Computed values

compound	symmetry	system	method	remark	result	experiment
K₄IrO₄	I4/m	-	r²SCAN+D3(BJ)-ATM	-	net magnetic moment 0.33 μB per atom	-
sphalerite-type CdSe	-	-	PET-MAD-S 1.6 (machine-learned potential)	-	shear modulus (Hill average) 15.19 GPa; Young's modulus (Hill average) 41.22 GPa; elastic constant C11 59.84 GPa; elastic constant C12 42.04 GPa; elastic constant C44 21.74 GPa; Poisson's ratio (Hill average) 0.357	CdSe (F-43m): Young's modulus = 53 GPa (film, on GaSb (211)B substrate, nanoindentation); CdSe (P63mc): shear modulus = 15.3 GPa, Poisson's ratio = 0.37
Zr₆GaTe₂	P6̄2m	-	GGA-PBEsol	-	formation energy -0.67 eV per atom	-
ZnAl₂S₄	R3m	-	MACE-MPA-0+D3(BJ) (machine-learned potential)	-	volume 19.1 Å³ per atom	ZnAl2S4 (Fd-3m): volume = 17.88 Å³/atom (diffraction)
rock-salt TaC	Fm-3m	neutral C vacancy, 32-atom cell	r²SCAN	-	density of states within about 0.4 eV of the Fermi level 0.303 states/eV per atom	-
WTiN2	P-3m1	neutral N vacancy, 36-atom cell, from the pure elements	PET-MAD-S 1.6 (machine-learned potential)	-	formation energy 2.84 eV	-
LiAlC₂O₆	R3̄	N_{O} defect, site fraction 1/24	DFT-LDA	-	lattice constant a 4.501 Å; lattice constant c 14.28 Å; mean distance from the doped site to its nearest neighbour 1.300 Å; change in volume per atom 0.676 %	-
B3 AlP	-	-	SCAN	-	calculated band gap 1.92 eV	band gap = 2.52 eV (zincblende, 300 K, indirect)
CdSn₅O₆	Pmm2	two-dimensional crystal, 1-layer	r²SCAN+D3(BJ)	doubtful	electron affinity 3.21 eV	-
Mg2Cd2TeSe3	C2	-	GGA-PBEsol	-	mean distance from Te to its 4 nearest neighbours 2.772 Å; mean distance from Se to its 4 nearest neighbours 2.614 Å	-
MoRu	P-6m2	(11-20) surface, 4.2 Å film	GGA-PBE	-	mean distance to the nearest neighbour 2.540 Å; distance between the film's outermost nuclei 2.534 Å; shortest distance between two atoms 2.508 Å	-
HfTiSbP	P6₃mc	(112̄0)-oriented surface, 7.5-Å-thick slab	GGA-PBE	-	mean distance to the nearest neighbour 2.511 Å; distance between the film's outermost nuclei 6.086 Å; shortest distance between two atoms 2.372 Å	-